Calculated properties

rigid-ion Morse (force field) gives antiferrodistortive strontium titanium trioxide (remark: doubtful) a volume per atom of 12.1 A^3/atom. Experiment gives it a volume of 11.84 Å³/atom (diffraction). DFT (PBEsol) gives ordered Sn₀.₄Ge₀.₂Si₀.₄ in Imm2 (-1.2% axial strain in the [100] direction) a volume per atom of 25.8 A^3/atom. DFT (PBE) gives B2 ruthenium monoaluminide in Pm3̄m a volume per atom of 13.6 A^3/atom. As measured, RuAl (Pm-3m) has a volume of 13.39 Å³/atom (diffraction). DFT (PBE) gives ordered Sn₀.₅Si₀.₅O₂ in C2 (+1.5% axial strain in the [010] direction) a volume per atom of 18.6 A^3/atom. DFT (r2SCAN) gives Ba₂TaSnO₆ in P4/mmm a volume per atom of 15.1 A^3/atom. rev-vdW-DF2 predicts that SnGeSb₂Te₅ in R3m (-2.4% (0001) biaxial strain) has a volume per atom of 31.2 A^3/atom. MACE-MPA-0 (machine-learned potential) predicts that Co₁₀B₄CTe in I422 (-2% (001) biaxial strain) has a volume per atom of 9.1 A^3/atom. rigid-ion Morse (force field) gives TiGe₂O₆ in C2 (-3% axial strain in the [001] direction) a volume per atom of 17.0 A^3/atom. DFT (PBEsol) predicts that LiIn in P4/mmm has a volume per atom of 18.7 A^3/atom. When LiIn (Fd-3m) is measured, the volume is 19.53 Å³/atom (diffraction). DFT (PBE) predicts that LuGaO₃ in P6₃/mmc (-0.5% (0001) biaxial strain) has a volume per atom of 12.4 A^3/atom. DFT (PBEsol) gives rutile-type cobaltous fluoride a volume per atom of 11.3 A^3/atom. In experiments on it, the volume is 11.68 Å³/atom (diffraction). DFT (r2SCAN) gives BiSbO3 in R-3 a volume per atom of 16.0 A^3/atom.